First-principles data

Crystal & Space group & Case & Method & Remark & IP [eV] & experimental value \\
\hline
monazite-type strontium chromate(011) surface & - & outermost layer O, subsurface O and Sr, from the bulk band edges & HSE06 hybrid DFT & - & 8.29 & - \\
bronze-phase titanium dioxide(110) surface & - & outermost layer O, subsurface O and Ti, from the bulk band edges & r2SCAN meta-GGA & - & 7.78 & TiO2 (P42/mnm): ionisation energy = 8.2 eV ((110) face) \\
rhombohedral Tl2Nb6VCl18(10-11) surface & R-3, No. 148 & outermost layer Cl, subsurface 2 Cl, from the bulk band edges & r2SCAN+U & - & 4.97 & - \\
tetragonal Ba9Ge4O(100) surface & I4/m, No. 87 & outermost layer Ge, subsurface Ba, from the bulk band edges & HSE06 hybrid DFT & - & 2.78 & - \\
monoclinic Na2LiAlF6(001) surface & P2_1/c, No. 14 & outermost layer half a plane of Na, subsurface F, from the bulk band edges & r2SCAN meta-GGA & - & 7.98 & - \\
Ba2NiRhO6 & Fm-3m & (111) surface, ending in half a plane of Ni over BaO3, from the bulk band edges & HSE06 hybrid DFT & - & 5.43 & - \\
monoclinic Cs2GeSe3(11-1) surface & C2/m, No. 12 & outermost layer Cs, subsurface Se, from the bulk band edges & r2SCAN+rVV10 & - & 4.44 & - \\
monoclinic CuInTeS(11-1) surface & Cc, No. 9 & outermost layer Te, subsurface In, from the bulk band edges & r2SCAN+rVV10 & - & 5.00 & - \\
orthorhombic CdZnO2(110) surface & Pna2_1, No. 33 & outermost layer CdO, subsurface CdO, from the bulk band edges & HSE06 hybrid DFT & - & 6.27 & - \\
Cr2SiO4 & Fddd & (001) surface, ending in 2 O over Cr2Si, from the bulk band edges & r2SCAN+U & - & 5.67 & - \\
CrSnGeO6 & P42nm & (110) surface, ending in 2 O over O, from the bulk band edges & r2SCAN+U & - & 7.07 & - \\
triclinic Hf7TiO16(111) surface & P-1, No. 2 & outermost layer 4 O, subsurface 4 O and 4 O, from the bulk band edges & r2SCAN meta-GGA & - & 7.20 & - \\
cubic Mg3ZnO4(210) surface & P-43m, No. 215 & outermost layer half a plane of Mg, subsurface half a plane of O, Mg (out of MgZn) and 2 O, from the bulk band edges & HSE06 hybrid DFT & - & 6.54 & - \\
monazite-type LaAsO4 & P21/c & (001) surface, ending in O over 2 O, from the bulk band edges & r2SCAN meta-GGA & - & 7.91 & - \\
rhombohedral LiTbSe2(0001) surface & R-3m, No. 166 & outermost layer half a plane of Li, subsurface Se, from the bulk band edges & HSE06 hybrid DFT & 4f levels left out & 4.92 & - \\
monoclinic Hg2SnS2Br2(10-2) surface & P2_1/c, No. 14 & outermost layer S, subsurface Hg, S and Sn, from the bulk band edges & HSE06 hybrid DFT & - & 5.82 & - \\